First-principles data

* δ′-niobium mononitride (No. 194): PET-MAD-S 1.6 (machine-learned potential) volume per atom 10.9 Å³ per atom [measured: volume = 10.55 Å³/atom (diffraction)]